Au4InSb (R3, rhombohedral) by r²SCAN -> V/N 20.4 A^3/atom
Li2La (Fd-3m, cubic) by PBEsol -> V/N 25.3 A^3/atom
zirconia (P4_2/nmc, tetragonal) by optB88-vdW -> V/N 11.4 A^3/atom [observed: volume = 11.16 Å³/atom (diffraction)]
CsCu4Se3 (P4/mmm, tetragonal) by PBEsol -> V/N 20.2 A^3/atom
Pr2RuFeSi2 (P-4m2) by PBEsol (remark: doubtful) -> V/N 18.5 A^3/atom
magnesium tin nitride (P3m1, trigonal) by PBEsol -> V/N 14.0 A^3/atom
In3PAsSb (Cm, monoclinic) by PBE+D3(BJ) -> V/N 29.3 A^3/atom
ZrTaNbVC4 (R3m, rhombohedral), +1% biaxial strain in the (0001) plane by PET-OMat-S (machine-learned potential) -> V/N 11.3 A^3/atom
CuBiF4 (R-3m), at 10 GPa by LAK -> V/N 12.9 A^3/atom
InLiO (P4/mmm) by LDA -> V/N 12.8 A^3/atom
Sn3SiGe4 (P3m1), -1% biaxial strain in the (11-20) plane by GFN1-xTB (tight binding) -> V/N 27.1 A^3/atom
palladium (Im-3m, cubic) by PBE -> V/N 15.4 A^3/atom [observed: Pd (Fm-3m): volume = 14.71 Å³/atom (diffraction)]
cuprous oxide (Pn-3m, cubic), +2.4% biaxial strain in the (001) plane by rigid-ion Morse (force field) -> V/N 12.9 A^3/atom [observed: unstrained Cu2O (Pn-3m): volume = 12.97 Å³/atom (diffraction)]
WRu (Fd-3m, cubic) by MACE-MPA-0 (machine-learned potential) -> V/N 14.9 A^3/atom
aluminum tantalate (Cmc2_1, orthorhombic), -3% uniaxial strain along [001] by PBE -> V/N 12.0 A^3/atom [observed: unstrained AlTaO4 (C2/m): volume = 11.73 Å³/atom (diffraction)]
Ba3Zr2S7 (I4/mmm, tetragonal) by PBE -> V/N 27.1 A^3/atom [observed: volume = 26.55 Å³/atom (295 K, diffraction)]